Computed values

formula  space group  system  expt.  functional  B_0 [GPa]
Ti3HfNb2GeSi2  Amm2, orthorhombic  -  -  PET-MAD-S 1.6 (machine-learned potential)  153
Hg2SnSiP4  I-4  on the lattice of Hg2GeSiP4  -  r2SCAN meta-GGA  101
KBaHgBi  F-43m, cubic  -  -  PET-MAD-S 1.6 (machine-learned potential)  22
TiV3In2B2  P3m1, trigonal  -  -  SevenNet-0 (machine-learned potential)  117
B7Bi3As2Sb2  R3m, rhombohedral  -  -  PET-MAD-S 1.6 (machine-learned potential)  97
WC-type MoN  P-6m2  -  MoN (δ, hexagonal): bulk modulus 345 GPa  DFT-LDA  395
FeCo4Pt  F-43m  on the lattice of NbCo4Pt  -  MACE-MPA-0 (machine-learned potential)  185
MgAg2SiSe4  I-42m, tetragonal  -  -  DFT (PBEsol)  57
AsSeBr  P63mc, hexagonal  -  -  rev-vdW-DF2  28
CrRh2  I4/mmm, tetragonal  -  -  HSE12s  280
L10 iron platinum  -  -  FePt (L1_0 tetragonal, P4/mmm): bulk modulus 231 GPa (300 K, high-pressure synchrotron powder XRD)  DFT (PBEsol)  233
In2BiSe  R-3m  -  -  DFT-LDA  59
Au3Pd  I4/mmm, tetragonal  -  -  r2SCAN meta-GGA  161
Zr2PdPtGe2  Pmc21, orthorhombic  -  -  MACE-MPA-0 (machine-learned potential)  162
CsMg4Bi3  P4/mmm  -  -  PET-OMat-S (machine-learned potential)  19
Au7Ni  I4/mmm  -  -  HSE06 hybrid DFT  150
Rh5Zn4Al  P4/mmm  -  -  PET-OMAD-S (machine-learned potential)  189
HfZr2GeO8  Cmmm, orthorhombic  -  -  r2SCAN meta-GGA  225
TiPdPb  F-43m, cubic  -  -  MACE-MPA-0 (machine-learned potential)  86
tellurium disulfide  P212121, orthorhombic  -  -  rev-vdW-DF2  17
MgSb2O6  P-421m  -  -  r2SCAN meta-GGA  173
HfAu4Cd  C2/m, monoclinic  -  -  DFT (PBEsol)  145
ScPt2Ag  P4/mmm, tetragonal  -  -  DFT (PBEsol)  185
Zr3MoC4  R-3m, rhombohedral  -  -  DFT (PBEsol)  265
B4P3Bi  I-42m  -  -  GFN1-xTB (tight binding)  142
Ba2Au3Sn4As  P-4m2, tetragonal  -  -  DFT (PBEsol)  66
Sr2CuH6  P-3m1, trigonal  -  -  SevenNet-0 (machine-learned potential)  50
Zn3PbTe4  Pm-3m, cubic  -  -  MACE-MPA-0 (machine-learned potential)  44
CsRbPtC2  P3m1, trigonal  -  -  HISS+SOC  38
W5Ni  Cmmm  -  -  SevenNet-l3i5 (machine-learned potential)  268
V4W5  C2/m, monoclinic  -  -  PET-OMat-S (machine-learned potential)  241
SrIr2Si2  I4/mmm, tetragonal  -  -  PET-OMAD-S (machine-learned potential)  115